Simulation summary

Task: estimate the LDA result for C<sub>4</sub>H<sub>12</sub>Si [Pnma, No. 62] (pressurized to 4 GPa).
Answer: hole mass (harmonic mean over directions) 1.404 m_e

Q: What does SevenNet-0 (machine-learned potential) give for CrFe<sub>2</sub>Ni<sub>5</sub> [I4/mmm, No. 139]?
A: The bulk modulus is 157 GPa.

Task: estimate the optB88-vdW result for Si<sub>2</sub>C<sub>3</sub> [Imm2, No. 44] (remark: doubtful: it includes the strain energy of another functional's geometry).
Answer: formation energy 0.5 eV/atom

Q: What does TM give for MnN [I4/mmm] (-1% biaxial strain in the (001) plane)?
A: The net magnetic moment is 0.0 μB/atom.

Q: What does PBEsol give for Pd6Pt [C2/m]?
A: The volume is 15 Å³/atom.

Q: What does SevenNet-l3i5 (machine-learned potential) give for Ta<sub>3</sub>Cr<sub>2</sub>Mo<sub>4</sub> [P-3m1, No. 164]?
A: The volume is 16 Å³/atom.

Task: estimate the r2SCAN+D3(BJ) result for C<sub>16</sub>H<sub>4</sub>Cl<sub>4</sub>N<sub>4</sub> [P-1, No. 2] (pressurized to 1.5 GPa).
Answer: theoretical smallest direct gap 1.722 eV

Q: What does AM05 give for Hf<sub>2</sub>MnIn [P4/mmm, No. 123]?
A: The elastic constant C13 is 109.0 GPa, the elastic constant C33 is 120.8 GPa, the elastic constant C44 is 64.25 GPa, the Poisson's ratio (Hill average) is 0.319, the longitudinal speed of sound in a polycrystal is 4.045 km/s and the transverse speed of sound in a polycrystal is 2.084 km/s.

Q: What does PBEsol give for Pd<sub>5</sub>Au<sub>2</sub>Cu [I4/mmm, No. 139] (+0.75% uniaxial strain parallel to [100])?
A: The theoretical band gap is 0.0 eV.

Experiment gives Zn2SiO4 (Imma) a volume of 9.90 Å³/atom (diffraction).
Task: estimate the PET-MAD-S 1.6 (machine-learned potential) result for Zn<sub>2</sub>SiO<sub>4</sub>-V [Imma, No. 74].
Answer: volume 10 Å³/atom

Task: estimate the SevenNet-0 (machine-learned potential) result for Co<sub>8</sub>Mn<sub>3</sub>FeGa<sub>4</sub> [Pm-3m, No. 221].
Answer: lowest optical phonon at the zone centre (negative if imaginary) 71.00 cm⁻¹

Q: What does r2SCAN give for Si<sub>5</sub>S<sub>6</sub> [C2/m, No. 12] (-1.6% uniaxial strain parallel to [100])?
A: The density of states within about 0.4 eV of the Fermi level is 0.274 states/eV per atom, the energy relative to the unstrained cell is 0.923 meV/atom and the uniaxial stress, positive in tension is -1.019 GPa.

Q: What does PET-MAD-S 1.6 (machine-learned potential) give for CsHgAlP<sub>2</sub> [C2/m, No. 12]?
A: The volume is 29 Å³/atom.

Q: What does SCAN+rVV10 give for Ir<sub>2</sub>Ni<sub>2</sub>Cu<sub>2</sub>AlGa<sub>5</sub> [I4mm, No. 107] (pressurized to 8 GPa)?
A: The density of states within about 0.4 eV of the Fermi level is 0.250 states/eV per atom.

Q: What does HSE06 give for TiMnTe<sub>4</sub> [P-3m1, No. 164] (+3% (0001) biaxial strain)?
A: The theoretical band gap is 0.0 eV.

Q: What does r2SCAN give for TlSbF<sub>6</sub> [R-3m, No. 166] (initial space group C2/m)?
A: The elastic constant C33 is 40.06 GPa, the elastic constant C44 is 4.09 GPa, the energy relative to the R-3m structure is -0.01 meV/atom, the Poisson's ratio (Hill average) is 0.341, the longitudinal speed of sound in a polycrystal is 2.505 km/s and the transverse speed of sound in a polycrystal is 1.230 km/s.

Task: estimate the LDA result for Na<sub>2</sub>SnH<sub>5</sub>F [I4mm, No. 107].
Answer: density of states within about 0.2 eV of the Fermi level 0.034 states/eV per atom

Q: What does r2SCAN give for Li<sub>2</sub>CaAg<sub>2</sub>P<sub>2</sub> [R-3m, No. 166] (-1.6% (10-10) biaxial strain)?
A: The density of states within about 0.2 eV of the Fermi level is 0.073 states/eV per atom, the energy relative to the unstrained cell is 3.401 meV/atom and the mean in-plane stress, positive in tension is -1.845 GPa.

Q: What does HSE06 give for LuFeSi [P4/nmm] (remark: doubtful: a missing or small moment may come from starting with too little spin, or none)?
A: The formation energy is -0.3 eV/atom.

Q: What does HISS give for Rb2NiCl5 [I4mm] (remark: without LO-TO splitting)?
A: The highest zone-center phonon frequency is 380 cm-1.

Task: estimate the rMS-RPBEl result for Au<sub>4</sub>Sn<sub>2</sub>BiSb [P2, No. 3] (remark: doubtful: it includes the strain energy of another functional's geometry).
Answer: formation energy -0.1 eV/atom

Task: estimate the PBEsol result for Co<sub>3</sub>Ru [P-6m2, No. 187].
Answer: volume 11 Å³/atom

Task: estimate the HSE06 result for CuNiAl12 [R-3].
Answer: theoretical band gap 0.0 eV

Q: What does HSE06 give for Ag4CuIn3 [P3m1] (remark: doubtful: it includes the strain energy of another functional's geometry)?
A: The formation energy is 0.0 eV/atom.